Simulation summary

| crystal | space group | case | method | remark | result | experiment |
|---|---|---|---|---|---|---|
| T2-MgAl2C2 | P-3m1 | (10-11) surface, 5.2 Å film | HSE06@PBE | - | calculated band gap 2.01 eV | - |
| ordered Al₀.₂₅Ga₀.₇₅P | P4̄3m | - | GFN1-xTB (tight binding) | - | average volume per atom 22.2 Å3/atom | - |
| TaNbN2 | Imm2 | (100) surface, 7.3 Å film | PET-MAD-S 1.6 (machine-learned potential) | - | surface energy γ 3.39 J m-2 | - |
| LiTiO₂ | P4/mmm | H at the O position (HO) (next to 4 Li and 2 Ti), on 1 of 16 sublattice sites | SevenNet-l3i5 (machine-learned potential) | - | substitution energy E_sub 4.89 eV | - |
| LuThAl₆ | P6̄m2 | neutral Al vacancy (VAl) (12-fold site), supercell size: 24 atoms | DFT (LDA) | - | density of states within about 0.4 eV of the Fermi energy 0.394 states/eV per atom | - |
| zinc-blende SnC (110) | F4̄3m | H-capped slab of thickness 7.2 Å | HSE06@PBE | - | calculated band gap 2.89 eV | - |
| TaMoN2 | P-3m1 | - | SCAN | - | formation energy from the elements -0.75 eV per atom | - |
| MgGeN₂ (112̄0) | R3m | 8.0 Å thick film | r2SCAN+D3(BJ) | - | electron affinity (EA) 4.07 eV | - |
| HfZr₂N₃ (101̄0) | P3̄m1 | 8.3 Å thick film | DFT-PBEsol | - | mean distance to the closest neighbouring atom 2.140 Å; extent of the slab's atomic coordinates along the surface normal 7.040 Å; separation of the closest pair of atoms 2.020 Å | - |
| Ga2SeS | - | neutral Se-on-S antisite in a sheet, 48-atom cell | DFT-PBE | - | ionisation energy 5.49 eV | - |
| HfSSe | P3m1 | 2D slab, 2-layer | PBE+D3(BJ) | - | mean distance to the closest neighbouring atom 2.586 Å; thickness t measured between outermost atomic centres 9.005 Å; average interlayer spacing 5.961 Å | - |
| ordered Cd₀.₅Hg₀.₅S₀.₅Se₀.₅ (112̄0) | R3m | 8.4 Å thick film | HSEsol | - | ionisation energy 6.18 eV | - |
| AlBP2 | C2/m | C substituting for P (next to 1 Al, 2 B and 1 P), 1 in 24 | rVV10 | - | density of states within about 0.4 eV of the Fermi energy 0.075 states/eV per atom | - |
| RhCoAs (010) | Pnma | 3.8 Å thick film | DFT-PBE | - | density of states within about 0.2 eV of the Fermi energy 1.254 states/eV per atom; spin polarization near the Fermi level -55.44 %; largest local magnetic moment (spin contribution) 1.453 Bohr magnetons | - |
| AgAu₄CuSn₆ | R3 | - | DFT-r2SCAN | - | average volume per atom 22.3 Å3/atom | - |
| YScInN₃ (110) | I4mm | 9.5 Å thick film | DFT-HSE06 | - | electron affinity (EA) 2.70 eV | - |
| PtS2 | P-3m1 | sheet, 2 layers | PBE+D3(BJ) | - | electron affinity (EA) 4.71 eV | - |
| CoCuSi₄ | R3̄m | Ni at the Co position (NiCo), on 1 of 4 sublattice sites | DFT-PBEsol | - | a-axis lattice constant 3.865 Å; c-axis lattice parameter 18.88 Å; ⟨d_NN⟩ (dopant site, 8-fold coordination) 2.349 Å; per-atom volume change ΔV/V_0 0.934 % | - |
| ZrN (101̄0) | P6₃/mmc | 5.5 Å thick film | DFT-PBEsol | - | work function φ 3.48 eV | ZrN (Fm-3m): work function 3.9 eV |
| MgCdZn2O4 | P3m1 | - | DFT-PBE | - | formation energy from the elements -1.60 eV per atom | - |
| GaAlO₃ (112̄0) | R3̄ | 9.9 Å thick film | DFT-PBE | - | calculated band gap 2.23 eV | GaAlO3 (alloy, R-3c): band gap 6.45 eV (film, XPS energy-loss onset) |
| Pb₆S₃SeTe₂ | P2/m | Sb at the Pb position (SbPb) (next to 4 S and 2 Te), on 1 of 12 sublattice sites | DFT-PBE | - | a-axis lattice constant 7.623 Å; lattice parameter b 4.426 Å; c-axis lattice parameter 10.78 Å; ⟨d_NN⟩ (dopant site, 6-fold coordination) 2.938 Å; per-atom volume change ΔV/V_0 -0.120 % | - |
| GaS | P6₃mc | 2D slab, 3-layer | DFT (LDA) | - | CBM effective mass 0.46 m₀ | - |
| CsRbPdHgI₆ | I4̄m2 | - | DFT-PBE | doubtful | orientationally averaged electronic relative permittivity ε_r,∞ 6.765; long-wavelength refractive index n_∞ averaged over polarisation directions 2.601 | - |
| InGaAlN₃ (112̄0) | P3m1 | 4.9 Å thick film | PBE+D3 | - | electron affinity (EA) 4.36 eV | - |
| rutile SnO₂ | P4₂/mnm | neutral H interstitial (Hᵢ), supercell size: 24 atoms, chemical potential limit: Sn-rich | PET-OMat-S (machine-learned potential) | - | E_form 0.24 eV | - |
| BiSbSeTe₂ | C2/m | 2D slab, layer number N = 1 | PBE+D3(BJ) | - | energy of cleavage 0.45 J m-2 | - |
| LiBiF₆ | R3̄ | Hf at the Bi position (HfBi), on 1 of 4 sublattice sites | DFT-PBE | - | a-axis lattice constant 5.462 Å; c-axis lattice parameter 14.14 Å; ⟨d_NN⟩ (dopant site, 6-fold coordination) 2.008 Å; per-atom volume change ΔV/V_0 2.653 % | - |
| ordered CsBr₀.₅I₀.₅ (110) | P4/mmm | 9.3 Å thick film | HSE06@PBE | - | calculated minimum direct band gap 4.501 eV | - |
| cubic SrF2 | Fm-3m | (110) surface, 16.3 Å film | PET-MAD-S 1.6 (machine-learned potential) | - | surface energy γ 0.67 J m-2 | SrF2 (fluorite, Fm-3m): surface energy 0.42 J/m² (controlled cleavage) |
| HfO₂ | - | (100) slab, thickness ≈ 8 Å | DFT-PBE | - | electron affinity (EA) 3.03 eV | - |
| Sr4As2O | I4/mmm | - | DFT-r2SCAN | - | a-axis lattice constant 4.857 Å; c-axis lattice parameter 16.36 Å | a = 4.831 Å |